DFT results

LDA gives CdHgSe2 (P-4m2) (-4.5% biaxial strain in the (001) plane) a cell volume per atom of 27.6 Å^3/atom.
GFN1-xTB (tight binding) gives NiCo<sub>3</sub>RuSi<sub>10</sub> (Imm2, No. 44) a cell volume per atom of 14.4 Å^3/atom.
WC gives FeMnCaP<sub>2</sub> (I-4m2, No. 119) a cell volume per atom of 14.2 Å^3/atom.
PBEsol gives Sn<sub>2</sub>TiZrS<sub>8</sub> (C2/m, No. 12) ((001) biaxial strain, ε = -3.6%) a cell volume per atom of 20.9 Å^3/atom.
rev-vdW-DF2 predicts that PtPdSi2 (Pmc21) (-1% uniaxial strain along [001]) has a cell volume per atom of 15.2 Å^3/atom.
LDA predicts that Zr<sub>2</sub>TiN<sub>3</sub> (P-3m1, No. 164) has a cell volume per atom of 10.8 Å^3/atom.
PBE+U gives monoclinic sodium nickel dioxide a cell volume per atom of 10.3 Å^3/atom. In experiments on it, the volume is 9.98 Å³/atom (diffraction).
PBE gives spinel cadmium indium oxide (Fd-3m, No. 227) ((110) biaxial strain, ε = +2.25%) a cell volume per atom of 14.7 Å^3/atom. In experiments on unstrained CdIn2O4 (Fd-3m), the volume is 13.75 Å³/atom (diffraction).
PBEsol gives Ba<sub>2</sub>OS (R-3m, No. 166) ((0001) biaxial strain, ε = +2%) a cell volume per atom of 26.2 Å^3/atom.
PET-OMat-S (machine-learned potential) gives Fe<sub>3</sub>SeO<sub>6</sub> (R3, No. 146) a cell volume per atom of 11.3 Å^3/atom.
r2SCAN predicts that HfZrO<sub>4</sub> (hafnium zirconate) (P-4m2, No. 115) ((001) biaxial strain, ε = +1.2%) has a cell volume per atom of 11.3 Å^3/atom.
PBEsol predicts that MgHf2O5 (Cmcm) (-2.4% uniaxial strain along [010]) has a cell volume per atom of 12.9 Å^3/atom.
PBEsol predicts that Li<sub>3</sub>VO<sub>4</sub> (trilithium vanadate) (Pnma, No. 62) (ε_[001] = -1.5%, uniaxial) has a cell volume per atom of 10.7 Å^3/atom. Measurements on unstrained Li3VO4 (Pmn21) find a volume of 10.65 Å³/atom (diffraction).
PBE gives MnNiAl4 (I4/mmm) a cell volume per atom of 15.4 Å^3/atom.
PET-OMat-S (machine-learned potential) gives RbCs<sub>3</sub>Cl<sub>4</sub> (P4/mmm, No. 123) a cell volume per atom of 36.0 Å^3/atom.
r2SCAN predicts that MgGeSi<sub>2</sub>N<sub>4</sub> (I-4, No. 82) (external pressure of 8 GPa) has a cell volume per atom of 10.9 Å^3/atom.